DFT results

1. layered Li2MnO3 [C2/m], +0.75% uniaxial strain along [100]: RPBE (remark: not the ground state) magnetic moment 0.50 μB/atom
2. RhCo2Cu2B2 [Pbam, No. 55]: GGA-PBE magnetic moment 0.00 μB/atom
3. KFeP3O9 [R3]: PBE+U magnetic moment 0.29 μB/atom
4. MnFe2Co3 [Pmmm]: r2SCAN meta-GGA magnetic moment 2.24 μB/atom
5. NiFe [R-3m, No. 166], under biaxial strain of +1.5% in the (0001) plane: GGA-PBE magnetic moment 1.64 μB/atom [experiment: unstrained NiFe (alloy, Fm-3m): saturation moment per atom 1.64 μB (magnetic induction)]
6. GeCrTe3, sheet: HSE03 magnetic moment 0.60 μB/atom
7. CdMnAsCl [R3m, No. 160]: GGA-PBE (remark: not the ground state) magnetic moment 1.15 μB/atom
8. SrCa4Ni17As8 [Amm2, No. 38]: GGA-PBE magnetic moment 0.00 μB/atom
9. full-Heusler MnNi2Sb: PBE+D2 magnetic moment 1.00 μB/atom [experiment: saturation moment per atom 0.88 μB (L21, spontaneous magnetisation at 4.2 or 5 K)]
10. MnPt2Co [P3m1]: GGA-PBEsol (remark: not the ground state) magnetic moment 1.39 μB/atom
11. VSn2S6 [P-3m1], at 1 GPa: HSEsol magnetic moment 0.11 μB/atom
12. La2MnAlO6 [R-3, No. 148]: GGA-PBE magnetic moment 0.40 μB/atom